Computed values

Calculations on trigonal In₄NP₂Sb in #156 with PET-OMat-S (machine-learned potential) yield a volume per atom of 25.8 A^3/atom.
Calculations on cubic CaLa₂O₄ in #227 with LDA yield a volume per atom of 17.7 A^3/atom.
With PBEsol+D3(BJ), we obtain for monoclinic C₂H₆Hg in #14 (at 1.5 GPa) a volume per atom of 8.5 A^3/atom.
Calculations on rhombohedral carbonyl sulfide in #160 (+1% biaxial strain in the (10-10) plane) with r2SCAN+D3(BJ) yield a volume per atom of 21.1 A^3/atom.
Calculations on trigonal BaYCu₂Ga₂ in #164 (+1.2% uniaxial strain along [1-100]) with r2SCAN yield a volume per atom of 22.9 A^3/atom.
Calculations on cubic Ti₆Al₂O in #225 with SevenNet-0 (machine-learned potential) yield a volume per atom of 15.0 A^3/atom.
With SevenNet-l3i5 (machine-learned potential), we obtain for LiLu2NbO6 in P21/c (-0.8% biaxial strain in the (010) plane) a volume per atom of 11.9 A^3/atom.
Calculations on trigonal CoNi₂InSb in #156 with r2SCAN+rVV10 yield a volume per atom of 15.1 A^3/atom.
Calculations on orthorhombic La₄NiPdN₄ in #65 with r2SCAN yield a volume per atom of 17.5 A^3/atom.
With PET-OMat-S (machine-learned potential), we obtain for tetragonal ScPt₅Sb in #123 (+3.6% uniaxial strain along [100]) a volume per atom of 17.9 A^3/atom.
Calculations on triclinic Ba₄Hg₂AsP₃ in #1 (Cm order with 44% unlike pairs) with PBEsol (remark: doubtful: it relaxed to a cell whose proportions differ from the given one's by over 8%) yield a volume per atom of 29.8 A^3/atom.
Calculations on Ti4CoCu3 in I4mm (+0.8% biaxial strain in the (001) plane) with PBEsol yield a volume per atom of 13.6 A^3/atom.
With MS2, we obtain for tetragonal silver antimony sulfide in #99 a volume per atom of 21.8 A^3/atom. When AgSbS2 (C2/c) is measured, the volume is 23.17 Å³/atom (diffraction).
Calculations on trigonal Y₂Pt₄InGa in #164 with PET-OMat-S (machine-learned potential) yield a volume per atom of 19.9 A^3/atom.
With LDA, we obtain for tetragonal HfTi₄W₅ in #123 a volume per atom of 15.6 A^3/atom.
With PET-OMat-S (machine-learned potential), we obtain for D019 MoCo₃ (-0.5% biaxial strain in the (0001) plane) a volume per atom of 11.4 A^3/atom. In experiments on unstrained MoCo3 (P63/mmc), the volume is 11.69 Å³/atom (diffraction).
Calculations on hcp Ru in P63/mmc (-0.8% biaxial strain in the (0001) plane) with r2SCAN yield a volume per atom of 13.4 A^3/atom. Measurements on unstrained Ru (P63/mmc) find a volume of 13.57 Å³/atom (diffraction).
Calculations on Ni6ZnIn in P-6m2 (spins alternating (0001) planes) with PBEsol yield a volume per atom of 11.7 A^3/atom.
Calculations on Ta3MoN2 in P3m1 with r2SCAN+SOC yield a volume per atom of 13.1 A^3/atom.
With BEEF-vdW, we obtain for Cu2HfTe3 in C2/m (-1.2% uniaxial strain along [100]) a volume per atom of 25.6 A^3/atom. As measured, unstrained Cu2HfTe3 (C2/m) has a volume of 24.42 Å³/atom (diffraction).
With PET-OMat-S (machine-learned potential), we obtain for monoclinic Si₇C in #6 (at 7.5 GPa) a volume per atom of 16.4 A^3/atom.
Calculations on rhombohedral IGZO in #160 with r2SCAN yield a volume per atom of 11.7 A^3/atom.
With HSE06, we obtain for rhombohedral Ba₂PBr in #166 a volume per atom of 37.6 A^3/atom.
With rev-vdW-DF2, we obtain for HfRe2S3Se2Te in Cm (-0.8% biaxial strain in the (001) plane) a volume per atom of 20.2 A^3/atom.
With PBEsol, we obtain for Pd4AgAu2 in C2 (C2 order) a volume per atom of 15.5 A^3/atom.
Calculations on trigonal NiGe₄ in #152 with SevenNet-0 (machine-learned potential) yield a volume per atom of 17.3 A^3/atom.
With r2SCAN, we obtain for rhombohedral diyttrium carbide in #166 a volume per atom of 23.2 A^3/atom. Experimentally, it has a volume of 22.71 Å³/atom (diffraction).
With r2SCAN, we obtain for tetragonal WSi₈ in #139 a volume per atom of 13.6 A^3/atom.
With PBEsol, we obtain for MgCd2Hg2Te5 in C2/m (at 4 GPa) a volume per atom of 25.4 A^3/atom.
Calculations on tetragonal Ru₇Al in #139 with HSE06 yield a volume per atom of 13.4 A^3/atom.
Calculations on NiAg3 in I4/mmm with r2SCAN (remark: doubtful) yield a volume per atom of 15.5 A^3/atom.
With PBEsol, we obtain for tetragonal La₂Ir₃CuAl₄ in #115 a volume per atom of 18.5 A^3/atom.